DFT results

[HSE06] trigonal Mg₃Pt₂PdGa₃ (P31m), neutral Pt vacancy (VPt), cell size N_atoms = 27: electronic DOS in a window of about ±0.4 eV centered on the Fermi energy = 0.277 states/eV per atom
[PBEsol] orthorhombic BaCu₃InS₄ (Ama2), Bi-for-S substitution (BiS) (site 1 of 3), on 1 of 16 sublattice sites: theoretical largest energy gap near the Fermi level = 0.503 eV, theoretical energy gap between occupied and unoccupied states = 0.000 eV [experiment: undoped BaCu3InS4 (Ama2): band gap = 2.02 eV (UV-vis diffuse reflectance)]
[HSE06] (110)-oriented tetragonal Ta₅Mo₄Ni surface (P4/mmm), t_film = 9.0 Å: theoretical electronic band gap = 0.00 eV
[HISS] RhTeCl, neutral Cl-on-Te antisite in a sheet, 36-atom cell (remark: doubtful): EA = 4.26 eV
[HISS] Hf2Au3Cu (P4mm): theoretical electronic band gap = 0.00 eV
[HSE06] trigonal Y₃NiIn₂Ga₃ (P31m), Cd-for-Ga substitution (CdGa), on 1 of 9 sublattice sites: substitution energy E_sub = 0.38 eV
[HISS] (110)-oriented half-Heusler LuPtSb surface (F4̄3m), t_film = 13.7 Å: theoretical electronic band gap = 0.00 eV
[r²SCAN+D3(BJ)] tetragonal UNI (P4/nmm), sheet, 2L: cleavage energy E_cl = 0.31 J/m2
[PBEsol] SrLa4Te5 (I4/mmm) (remark: without LO-TO splitting): highest optical phonon frequency at Γ = 154 cm^-1
[r2SCAN] (0001)-oriented rhombohedral MgMn₂F₆ surface (R3̄), t_film = 20.3 Å (remark: doubtful: the cell's symmetry or starting geometry may have kept it from a lower structure): EA = 4.16 eV
[r2SCAN] tetragonal Sr₂Zn₄AlGe₃ (P4̄m2), neutral Zn vacancy (VZn) (site 1 of 3), cell size N_atoms = 30: electronic DOS in a window of about ±0.4 eV centered on the Fermi energy = 0.266 states/eV per atom
[MEAM (force field)] (101̄1)-oriented rhombohedral V₅Co₈ surface (R3̄m), t_film = 11.8 Å: specific surface energy = 2.28 J/m2
[HISS] monoclinic Pb₆S₅Te (C2/m): theoretical largest energy gap near the Fermi level = 1.063 eV, theoretical energy gap between occupied and unoccupied states = 1.063 eV
[r²SCAN+rVV10] orthorhombic Rb₂As₃ (Fmmm), neutral Rb vacancy (VRb) (10-fold site), cell size N_atoms = 30 (remark: doubtful: the moment doesn't fit the electron count, so bands are partly filled on this k-mesh): theoretical largest energy gap near the Fermi level = 0.527 eV, theoretical energy gap between occupied and unoccupied states = 0.000 eV
[HSE06] (010)-oriented monoclinic CaLaCuTe₃ surface (P2₁/m), t_film = 8.6 Å: specific surface energy = 0.53 J/m2
[r2SCAN] trigonal ZrAuGa (P3m1), neutral Ga vacancy (VGa), 54-atom supercell, referenced to the pure elements (remark: doubtful): defect formation enthalpy ΔH_f = 2.58 eV
[HSE06] monoclinic NaAgBi₂W₄O₁₆ (Cm): ρ = 7.810 g/cc, avg. NN distance r_NN = 1.912 angstrom, a = 10.26 angstrom, lattice constant b = 11.16 angstrom, lattice parameter c = 7.277 angstrom, β angle of the conventional unit cell = 128.1 degrees
[HSE06] monoclinic Ag₄Hg₂SiGeS₈ (Pm): ρ = 5.384 g/cc, avg. NN distance r_NN = 2.314 angstrom, a = 6.650 angstrom, lattice constant b = 7.766 angstrom, lattice parameter c = 7.105 angstrom, β angle of the conventional unit cell = 90.16 degrees
[r2SCAN] monoclinic Ta₃VFe₄P₄ (Pm): ρ = 10.70 g/cc, avg. NN distance r_NN = 2.322 angstrom, a = 6.037 angstrom, lattice constant b = 3.545 angstrom, lattice parameter c = 6.822 angstrom, β angle of the conventional unit cell = 90.20 degrees
[PBEsol] TaCo4Ag (F-43m), neutral Ta vacancy, 24-atom cell: electronic DOS in a window of about ±0.4 eV centered on the Fermi energy = 1.311 states/eV per atom, spin polarization P close to the Fermi level = -56.31 %, total magnetic moment per cell = 18.5 Bohr magnetons, maximum spin magnetic moment on a single atom = 1.329 Bohr magnetons
[r2SCAN] Cs2PdHgBr6 (I4/mmm), S substituting for Br (next to 1 Pd), 1 in 24 (remark: doubtful: the result may have an error that comes from the set-up or the analysis): maximum spin magnetic moment on a single atom = 0.480 Bohr magnetons
[HSE06] (010)-oriented monoclinic In₃Ga₂P₃Sb₂ surface (Cm), t_film = 8.4 Å: specific surface energy = 0.51 J/m2
[PBEsol] tetragonal Ba₅Bi₂OTe (P4/mmm), I-for-Te substitution (ITe), on 1 of 4 sublattice sites (remark: doubtful): substitution energy E_sub = 0.12 eV
[PBEsol] tetragonal Mo₂RhNi (P4/mmm): electronic DOS in a window of about ±0.4 eV centered on the Fermi energy = 0.893 states/eV per atom